Within DFT-r2SCAN, monoclinic Mg2Ge2P3As (Pm, #6) (-3% uniaxial deformation along [001], cell otherwise fixed) is found to have a strain energy per atom of 7.237 meV atom⁻¹ and an axial stress under uniaxial loading (tensile positive) of -3.422 GPa. monoclinic molybdenum cobalt nickel silicide (MoCo2NiSi5) (Cm, #8) ([001] axis strained uniaxially by -0.5%) was studied in DFT-r2SCAN (remark: doubtful: the gap is so narrow that the bands may be crossed or inverted), where its calculated minimum direct energy gap equals 0.545 eV. Within SevenNet-l3i5 (machine-learned potential), hexagonal Ti2N2Se (P63/mmc, #194) is found to have an E_f of -1.34 eV atom⁻¹. As measured, CdTe (F-43m) has a volume of 34.01 Å³/atom (diffraction). Within PET-OMat-S (machine-learned potential), wurtzite CdTe is found to have a cell volume per atom of 36.4 A^3/atom.